Computed values

rigid-ion Morse (force field) run on orthorhombic MgZn₂O₃ (space group Cmc2₁), -2% biaxial strain in the (010) plane finished: volume = 11.6 Å³ per atom
PBEsol run on Al2PAs (space group R3m) finished: volume = 21.7 Å³ per atom
PBE run on rhombohedral CrPd₃ (space group R-3m) (remark: not the ground state) finished: volume = 14.5 Å³ per atom
PET-OMat-S (machine-learned potential) run on orthorhombic TiMoSi₄ (space group Amm2) (remark: doubtful: it relaxed to a cell whose proportions differ from the given one's by over 8%) finished: volume = 14.2 Å³ per atom
PET-MAD-S 1.6 (machine-learned potential) run on cubic CsPbBr₃ (space group Pm-3m), +0.75% biaxial strain in the (001) plane finished: volume = 42.4 Å³ per atom [lab value: unstrained CsPbBr3 (Pm-3m): volume = 40.45 Å³/atom (diffraction)]
LDA run on trigonal ordered Hg₀.₅Zn₀.₅S (space group P3m1) finished: volume = 21.6 Å³ per atom
PBE+U run on monoclinic K₄SbNiO₅ (space group Cm) finished: volume = 23.1 Å³ per atom
PBE run on Ti4GaC2Bi (space group P-6m2), +1.5% uniaxial strain along [0001] finished: volume = 15.1 Å³ per atom
SevenNet-0 (machine-learned potential) run on tetragonal CuNi₂O₃ (space group I4/mmm) finished: volume = 9.3 Å³ per atom
PET-MAD-S 1.6 (machine-learned potential) run on ScGaAl2N4 (space group P-42m), -0.8% biaxial strain in the (001) plane finished: volume = 11.6 Å³ per atom
r2SCAN run on tetragonal Sr₂TiNbO₆ (space group P4/mmm) finished: volume = 12.6 Å³ per atom
PBE+D3(BJ) run on Zn10SSe8Te (space group Cm), -3% biaxial strain in the (001) plane finished: volume = 22.1 Å³ per atom
PBE run on hexagonal La2O3 (space group P-3m1), +2% uniaxial strain along [1-100] finished: volume = 16.7 Å³ per atom [lab value: unstrained La2O3 (Ia-3): volume = 18.62 Å³/atom (diffraction)]
PBEsol run on orthorhombic Pt₂GaBi (space group Pmmn), -3% biaxial strain in the (001) plane finished: volume = 19.3 Å³ per atom
optB88-vdW run on rhombohedral ordered Sc₀.₅Al₀.₅N (space group R-3m) finished: volume = 9.9 Å³ per atom
PBEsol run on orthorhombic TiHf₂NbSi₄ (space group Pmmm) finished: volume = 15.9 Å³ per atom
SevenNet-l3i5 (machine-learned potential) run on rhombohedral Li₃NbTe₃S (space group R3m) finished: volume = 32.7 Å³ per atom
PET-MAD-S 1.6 (machine-learned potential) run on rock salt PbSe, +1% biaxial strain in the (001) plane finished: volume = 30.1 Å³ per atom [lab value: unstrained PbSe (Fm-3m): volume = 28.45 Å³/atom (120 K, diffraction)]
PBE run on trigonal TaW₂Mo₂C₅ (space group P3m1), at 1.5 GPa finished: volume = 10.6 Å³ per atom
PBE+D3(BJ) run on Mo4Se3Te5 (space group Pm), -1% biaxial strain in the (001) plane finished: volume = 22.7 Å³ per atom
PBE run on hexagonal Ti₆GaSb (space group P-6m2) finished: volume = 17.1 Å³ per atom
PBE run on monoclinic W₂MoGeSi₅ (space group Cm) finished: volume = 13.9 Å³ per atom
PET-OMat-S (machine-learned potential) run on V3WO8 (space group Cmmm) finished: volume = 11.0 Å³ per atom
GFN1-xTB (tight binding) run on hexagonal AlB₅N₆ (space group P-62m), -1.5% uniaxial strain along [1-100] finished: volume = 10.2 Å³ per atom
PET-MAD-S 1.6 (machine-learned potential) run on LiSbS2 (space group P4/mmm) finished: volume = 19.9 Å³ per atom
PET-MAD-S 1.6 (machine-learned potential) run on tetragonal TlNaBa₂I₆ (space group P4/mmm) finished: volume = 59.2 Å³ per atom
PBEsol run on vacancy-ordered double perovskite Cs₂SnCl₆, at 0.5 GPa finished: volume = 29.7 Å³ per atom [lab value: Cs2SnCl6 (Fm-3m) at ambient pressure: volume = 30.78 Å³/atom (diffraction)]
PBEsol run on orthorhombic Sc₂B₂SbP₃ (space group Fmm2) finished: volume = 18.1 Å³ per atom
PBEsol run on monoclinic TiWO₅ (space group Pm), -1% biaxial strain in the (001) plane finished: volume = 11.7 Å³ per atom
GFN1-xTB (tight binding) run on Ga3AlP2As2 (space group Amm2) finished: volume = 22.7 Å³ per atom
PET-OMat-S (machine-learned potential) run on rhombohedral ordered AlAs₀.₈Sb₀.₂ (space group R3m), +0.8% uniaxial strain along [0001] finished: volume = 24.9 Å³ per atom
LDA run on rhombohedral VTaCSi (space group R3m), +2% uniaxial strain along [0001] finished: volume = 12.5 Å³ per atom